DFT results

SiO2 (C2/c), +1.6% uniaxial strain along [001], other dimensions held by DFT-PBEsol => calculated E_g 5.61 eV; vs experiment: unstrained SiO2 (phase not stated): band gap = 9.0 eV (300 K)
NiCu2Al6 (P-3m1) by PET-OMat-S (machine-learned potential) => second-order elastic constant C44 38.69 GPa, VRH Poisson's ratio 0.320, polycrystalline longitudinal sound velocity 6.058 km/s, v_t (polycrystal) 3.120 km/s, Debye temperature Θ_D from the average sound velocity 414.7 K
CuSiN2 (I-42d), under 2.5 GPa by RPBE => magnetic moment 0.21 μB/atom
Cu2WS2Se2 (Fmm2), -0.8% strain applied along the [010] axis by PBE+D3(BJ) => E(ε) − E(0) 0.304 meV atom⁻¹, σ (uniaxial, tension positive) -0.510 GPa
GeSnO4 (F-43m) by rigid-ion Morse (force field) => B_0 93 GPa
ordered HgS0.25Se0.75 (P3m1), fixed Cd4SSe3 cell by DFT (r2SCAN) => lowest zone-center optical phonon frequency (negative if imaginary) 15.14 cm-1
AuBSi (P6_3/mmc) by DFT-PBEsol (remark: doubtful) => c 7.997 angstrom
KLaSn2O6 (P4/mmm) by PBE0 => calculated direct band gap 4.445 eV
Ga3AlSbAs3 (Pm) by GFN1-xTB (tight binding) => polycrystalline shear modulus in the Voigt-Reuss-Hill approximation 26.51 GPa, aggregate Young's modulus Y (VRH) 69.05 GPa, VRH Poisson's ratio 0.302, Vickers hardness (empirical model) 4.003 GPa, polycrystalline longitudinal sound velocity 4.356 km/s, v_t (polycrystal) 2.318 km/s
Cs2CuInBr6 (I4/mmm) by hybrid DFT (HSE06) => calculated E_g 1.53 eV
Li2TaPO6 (P4/m), under 4 GPa by DFT-PBE => volume per atom 9.5 Å³ per atom
NiAs-type PtSb (P63/mmc), -1% biaxial strain in the (0001) plane by DFT-PBE => volume per atom 21.2 Å³ per atom; vs experiment: unstrained PtSb (P63/mmc): volume = 20.10 Å³/atom (diffraction)
Ru2Co2CuAl3 (P2/m), biaxial ε_∥ = -1.5%, (001) plane by DFT-PBE => volume per atom 12.4 Å³ per atom
CeLaSb2Te2 (P4mm), -0.5% strain applied along the [100] axis by PET-OMat-S (machine-learned potential) => E(ε) − E(0) 0.150 meV atom⁻¹, σ (uniaxial, tension positive) -0.330 GPa
BiAsPI (P3m1), at 1 GPa by DFT-PBEsol => lattice constant a 3.811 angstrom, c 24.42 angstrom, mass per unit volume 7.166 g/cm³, average distance from each atom to its closest neighbor 2.808 angstrom, minimum distance from I to its nearest neighbors 3.142 angstrom, largest I–ligand distance in the first coordination shell 3.811 angstrom
sodium hexafluorocobaltate(III) (P2_1/c) by DFT (r2SCAN) => magnetic moment 0.40 μB/atom
HfWS2Se2 (P3m1), under 0.5 GPa by vdW-DF-cx => DOS within ~0.4 eV of E_F 0.184 states/eV per atom
In7P6As (Imm2) by DFT-PBE => enthalpy of formation -0.24 eV atom⁻¹
octalithium plumbate (R-3), under 2.5 GPa by DFT (r2SCAN) => volume per atom 8.9 Å³ per atom; vs experiment: Li8PbO6 (R-3) at ambient pressure: volume = 9.24 Å³/atom (diffraction)
Ru3Ga4 (C2/m) by DFT-PBEsol => lowest zone-center optical phonon frequency (negative if imaginary) 67.03 cm-1
Fe4Co (Fmmm) by EAM (force field) => volume per atom 11.6 Å³ per atom
PdS (P42/mmc) by DFT (r2SCAN) (remark: without LO-TO splitting) => top zone-centre optical mode 410 cm-1; vs experiment: PdS (tetragonal PdS, P42/m): highest zone-centre phonon = 400.1 cm⁻¹ (ceramic, 10 K, Raman scattering)
CuV2Se4 (Fd-3m) by WC => volume per atom 20.0 Å³ per atom
NbMoN2 (P-3m1) by DFT (r2SCAN) => volume per atom 10.4 Å³ per atom
PtCo2NiB4 (Pm), fixed FeCo2NiB4 cell by DFT-PBEsol => average distance from each atom to its closest neighbor 1.934 angstrom, average distance from the Pt site to its 7 nearest neighbors 2.170 angstrom
W2MoSi6 (C222) by PET-MAD-S 1.6 (machine-learned potential) => B_0 200 GPa
ordered Sn0.5Ge0.5Sb2Te4, ultrathin sheet by DFT-PBE => enthalpy of formation -0.13 eV atom⁻¹
GeHfO4 (Cmmm) by SevenNet-l3i5+D3(BJ) (machine-learned potential) (remark: without LO-TO splitting) => top zone-centre optical mode 776 cm-1
RuCu2Co3 (P3m1) by MACE-MPA-0 (machine-learned potential) => volume per atom 11.9 Å³ per atom
Fe6PtNi (P4/mmm), biaxial ε_∥ = -1.5%, (110) plane by EAM (force field) (remark: doubtful: it relaxed to a cell whose proportions differ from the given one's by over 8%) => volume per atom 11.4 Å³ per atom
BiOCl, sheet by DFT (r2SCAN) => CBM depth below vacuum 4.39 eV
baddeleyite-type TiO2 (P21/c) by HSE03 => calculated direct band gap 3.477 eV; vs experiment: TiO2 (anatase, I41/amd): smallest direct gap = 3.5 eV